With BLYP, we obtain for TaRhCo4 [F-43m] a density of states N(E) averaged over approximately EF ± 0.2 eV of 1.636 states/eV per atom, a spin polarization near the Fermi level of -62.45 % and a largest atomic spin magnetic moment of 1.262 μ_B.
With SCAN, we obtain for Au9AlSn2 [P4/mmm] a density of states N(E) averaged over approximately EF ± 0.4 eV of 0.328 states/eV per atom.
With PBE0-1/3, we obtain for magnesium pyroarsenate [P-1] a calculated minimum direct band gap of 6.989 eV and a median energy of optical excitations of 14.32 eV.
Calculations on rock-salt HgTe [Fm-3m] (at 4 GPa) with DFT-PBEsol yield a density of states N(E) averaged over approximately EF ± 0.2 eV of 0.513 states/eV per atom and an average band velocity magnitude at EF of 9.609 10⁵ m/s.
Calculations on C4H20B4I2N2O6 [P-1] (at 3 GPa) with r²SCAN+D3(BJ)-ATM+SOC (remark: doubtful) yield an average electron effective mass of 8.02 mₑ.
With rSCAN, we obtain for SrCo4P3 [P4/mmm] (remark: doubtful: it includes the strain energy of another functional's geometry) a ΔEf of -0.71 eV atom⁻¹.
With SCAN, we obtain for SrPtGa2Si [I4mm] (at p = 10 GPa) a density of states N(E) averaged over approximately EF ± 0.2 eV of 0.351 states/eV per atom.
With DFT-r2SCAN, we obtain for Nb2CrMn3Ni6 [C2/m] a density of states N(E) averaged over approximately EF ± 0.4 eV of 0.808 states/eV per atom, a spin polarization near the Fermi level of -11.24 % and a largest atomic spin magnetic moment of 3.495 μ_B.
With vdW-DF-cx, we obtain for MgZn3Se4 [P3m1] (lattice parameters set to MgZn3S4 values) a harmonic average of the effective mass of holes over crystal directions of 0.364 mₑ.
Calculations on NiSiP2 [P-4m2] (+1% biaxial strain in the (001) plane) with DFT-PBEsol yield a volume per atom of 16.6 A^3/atom.
Calculations on NbPdAg [I4mm] (lattice parameters set to ZrPdAg values) with WC yield an average band velocity magnitude at EF of 1.645 10⁵ m/s.
When CdAs2 (I4122) is measured, the hole mass is 0.094 m_e (along c, cyclotron resonance). Calculations on cadmium diarsenide [I4122] with HLE17 (remark: doubtful) yield a harmonic average of the effective mass of holes over crystal directions of 0.287 mₑ.
With DFT-r2SCAN, we obtain for LaRuSbO6 [P312] a largest atomic spin magnetic moment of 1.544 μ_B.
Calculations on La2NiAlO6 [R-3] (alternating spin-up and spin-down (10-10) planes) with DFT-PBEsol yield a volume per atom of 11.0 A^3/atom.
Calculations on GaBr2 [C2/m] (at 3 GPa) with DFT (LDA) yield an average electron effective mass of 0.27 mₑ.
With DFT-r2SCAN, we obtain for Ba6MgAg [I4/mmm] a bulk modulus K of 11 GPa.
With r²SCAN+rVV10, we obtain for PbSnZnSe3 [I4mm] (at p = 1 GPa) (remark: doubtful: the average over energy may be far from the value at the Fermi level itself, and can even change the other way) a density of states N(E) averaged over approximately EF ± 0.2 eV of 0.098 states/eV per atom.
Calculations on Y2CBrCl [Cm] (Cm order) with PET-OMAD-S+D3(BJ) (machine-learned potential) yield a ΔEf of -1.61 eV atom⁻¹.
With TPSS, we obtain for BePb3Te3S [R3m] (lattice parameters set to BeHg3Te3S values) a calculated band-gap energy of 0.00 eV.
Calculations on PbCd2ZnSe4 [Pm] with DFT-r2SCAN yield a calculated band-gap energy of 0.78 eV.
With DFT-HSE06, we obtain for CeNF [R-3m] (+1.8% shear deformation between [1-100] and [0001]) a calculated minimum direct band gap of 2.257 eV, an E_strain of 1.061 meV per atom and a shear stress of 1.331 GPa.
With SevenNet-l3i5+D3(BJ) (machine-learned potential), we obtain for ScNbO4 [I41/amd] a lowest zone-center optical phonon frequency (negative if imaginary) of -75.98 cm⁻¹.
With DFT-PBEsol, we obtain for K4Mg2SnSi [Amm2] a bulk modulus K of 15 GPa.
Calculations on Ti5MoCu2 [I4/mmm] with MACE-MPA-0 (machine-learned potential) yield a ΔEf of -0.08 eV atom⁻¹.
With optB88-vdW, we obtain for NaLa2TlSe3S [P1] (remark: doubtful: it includes the strain energy of another functional's geometry) a relative energy vs. Pm ordering of 4.263 meV per atom.
Calculations on MoPt5 [P4/mmm] with PET-OMat-S (machine-learned potential) yield a single-crystal elastic constant C44 of 87.01 GPa, a ν_VRH of 0.348, a longitudinal acoustic velocity (polycrystalline average) of 4.292 km s⁻¹, a transverse wave speed cT in a polycrystalline solid of 2.071 km s⁻¹ and a Debye temperature (elastic) of 277.8 K.
With DFT-PBEsol, we obtain for CaPAsO6 [P312] a ΔEf of -2.13 eV atom⁻¹.
With optPBE-vdW, we obtain for Fe3Co2Sn3 [R3m] (at p = 3 GPa) a net magnetization of 0.79 μB per atom.
Calculations on GeI3 [R-3] (on the lattice of SiI3) with GW (G0W0 from r²SCAN) yield a calculated band-gap energy of 3.84 eV.
With MACE-MPA-0 (machine-learned potential), we obtain for Ti2Mo5 [R-3m] a bulk modulus K of 224 GPa.
With PET-OMat-S+D3(BJ) (machine-learned potential), we obtain for Sn2S3Se [C2/m] a ΔEf of -0.50 eV atom⁻¹.
Calculations on MgHf2Pt4Zn [R-3m] (+2.4% uniaxial strain along [0001], other dimensions held) with r²SCAN+SOC yield a density of states N(E) averaged over approximately EF ± 0.2 eV of 0.470 states/eV per atom, an E_strain of 7.092 meV per atom and a longitudinal stress in uniaxial tension (+) or compression (−) of 5.279 GPa.